Calculated properties

Calculations on Mg2SnZnSe4 (C2/m) with TPSS (remark: doubtful: it includes the strain energy of another functional's geometry) yield a formation enthalpy of -0.87 eV atom⁻¹. Calculations on CuNbO3 (C2/m, no. 12) (+1% uniaxial strain along [001]) with DFT-r2SCAN yield an a of 9.522 Å, a lattice constant b of 8.526 Å, a c of 6.817 Å, a ρ_calc of 4.907 g cm⁻³, an average nearest-neighbour interatomic distance of 1.843 Å and a d_min(Cu–first shell) of 1.799 Å. In the lab, CuNbO3 (C2/m) shows a = 9.499, b = 8.439, c = 6.768 Å (powder X-ray diffraction, on the paper's own axes). Calculations on Gd3S2F4 (I4/mmm) (-3% uniaxial strain along [001]) with HSEsol yield a volume of 15.8 Å³ per atom. With DFT-r2SCAN, we obtain for TiPdAu (I4mm, no. 107) (-2% uniaxial strain along [110]) a volume of 15.9 Å³ per atom. Calculations on PtSe2 (Pa-3, no. 205) with DFT-HSE06 (remark: doubtful: it includes the strain energy of another functional's geometry) yield a formation enthalpy of -0.19 eV atom⁻¹. With DFT-r2SCAN, we obtain for Pb7STe6 (R-3m, no. 166) (at 2 GPa) an a of 4.503 Å, a c of 77.07 Å, a ρ_calc of 8.275 g cm⁻³, an average nearest-neighbour interatomic distance of 3.168 Å, a d_min(Pb–first shell) of 3.010 Å and a longest Pb–neighbour distance in the first coordination sphere of 3.219 Å. With DFT-r2SCAN, we obtain for CaCoIn (Pnma) (at 0.5 GPa) an a of 7.191 Å, a lattice constant b of 4.290 Å, a c of 7.973 Å, a ρ_calc of 5.775 g cm⁻³, an average nearest-neighbour interatomic distance of 2.770 Å and a d_min(Ca–first shell) of 3.006 Å. With HSE03, we obtain for CuMoO4 (Cmcm, no. 63) (+0.8% uniaxial strain along [100]) a magnetization M of 0.17 μB/atom. Calculations on IrNiP (P4/nmm, no. 129) with WC (remark: doubtful: it includes the strain energy of another functional's geometry) yield a formation enthalpy of -0.44 eV atom⁻¹. With EAM (force field), we obtain for Fe6CoNi (P-6m2) a stiffness matrix element C44 of 32.97 GPa, a VRH Poisson's ratio of 0.386, an isotropic aggregate VP of 4.524 km/s, a transverse sound velocity vt of the polycrystalline aggregate of 1.947 km/s and a Debye characteristic temperature from elastic data of 289.6 K. With DFT-HSE06, we obtain for La2Rh3Cd (R-3m) (remark: without LO-TO splitting) a highest phonon wavenumber at q = 0 (without LO–TO splitting) of 267 cm⁻¹. With DFT-PBEsol, we obtain for Pb3Hg5S8 (P3m1, no. 156) a formation enthalpy of -0.21 eV atom⁻¹.